DFT results

formula & space group & system & method & remark & result & experiment \\
\hline
lithium niobate-type ZnGeO$_{3}$ & - & -1.6% biaxial strain parallel to (11$\bar{2}$0) & DFT-r2SCAN & - & strain component in the direction normal to (11$\bar{2}$0) 1.149 % & - \\
Cu2O & Imma & +1% biaxial strain in the (010) plane & PET-MAD-S 1.6 (machine-learned potential) & doubtful: it relaxed to a cell whose proportions differ from the given one's by over 8% & volume per atom 13.3 Å^3/atom & unstrained Cu2O (Pn-3m): volume = 12.97 Å³/atom (diffraction) \\